{"compound": "(110)-oriented aluminium antimonide surface", "system": "4.4 Å film", "method": "r²SCAN+D3(BJ)", "electron affinity [eV]": 3.66, "measured": "electron affinity 3.65 eV (single crystal, (110) face, photoelectric threshold minus gap)"}
{"compound": "(11-20)-oriented Al2 Ga1 In1 N4 surface", "space_group": "P3m1", "system": "8.1 Å film", "method": "HSE06@PBE", "electron affinity [eV]": 3.92}
{"compound": "ZnGeN2", "space_group": "P21/c", "system": "(010) surface, 15.9 Å film", "method": "LDA", "electron affinity [eV]": 4.56}
{"compound": "(010)-oriented Al1 Ga1 In1 N3 surface", "space_group": "Cm", "system": "8.1 Å film", "method": "PBEsol", "electron affinity [eV]": 4.33}
{"compound": "(100)-oriented columbite-type stannic oxide surface", "system": "4.7 Å film", "method": "PBEsol", "electron affinity [eV]": 6.52, "measured": "SnO2 (P42/mnm): electron affinity 5 eV"}
{"compound": "AlN", "space_group": "F-43m", "system": "(110) surface, 4.7 Å film", "method": "LAK", "electron affinity [eV]": 3.29, "measured": "AlN (wurtzite, P63mc): electron affinity 1.9 eV (298 K)"}
{"compound": "Ga2O3", "system": "(0001) film, about 9 Å thick, with Y for the outermost Ga", "method": "PBE", "electron affinity [eV]": 1.14}
{"compound": "wurtzite ZnO", "space_group": "P63mc", "system": "(10-10) surface, 8.5 Å film", "method": "r²SCANh+D4", "electron affinity [eV]": 4.31, "measured": "electron affinity 4.6 eV (single crystal, (10-10) face, sputtered and annealed, extrapolated to time zero after annealing, ARUPS)"}
{"compound": "wurtzite MgSe", "space_group": "P63mc", "system": "(10-10) surface, 7.3 Å film", "method": "HSE06@PBE", "electron affinity [eV]": 3.25}
{"compound": "(100)-oriented C1 Ge2 Si2 Sn1 surface", "space_group": "Imm2", "system": "3.6 Å film", "method": "LDA", "electron affinity [eV]": 4.06}
{"compound": "(110)-oriented gallium(III) phosphide surface", "system": "9.6 Å film", "method": "HSE06@PBE", "electron affinity [eV]": 4.17, "measured": "electron affinity 3.74 eV ((110) face, photoemission ionisation energy less the band gap)"}
{"compound": "(100)-oriented C1 Cs1 N1 S1 surface", "space_group": "Pnma", "system": "7.9 Å film", "method": "PBE0@PBE", "electron affinity [eV]": 0.75}
{"compound": "(010)-oriented Nb1 O5 V1 surface", "space_group": "Cm", "system": "5.6 Å film", "method": "RPBE", "electron affinity [eV]": 4.40}
{"compound": "(010)-oriented ordered Mg0.5Zn0.5O surface", "space_group": "Pmmn", "system": "6.4 Å film", "method": "revPBE+D3(BJ)", "electron affinity [eV]": 2.78}
{"compound": "Sb2Te3", "space_group": "R-3m", "system": "sheet, 2 layers", "method": "HSE06", "electron affinity [eV]": 4.26}
{"compound": "(110)-oriented tetragonal strontium dicarbide surface", "space_group": "I4/mmm", "system": "11.6 Å film", "method": "HSE06@PBE", "electron affinity [eV]": 2.55}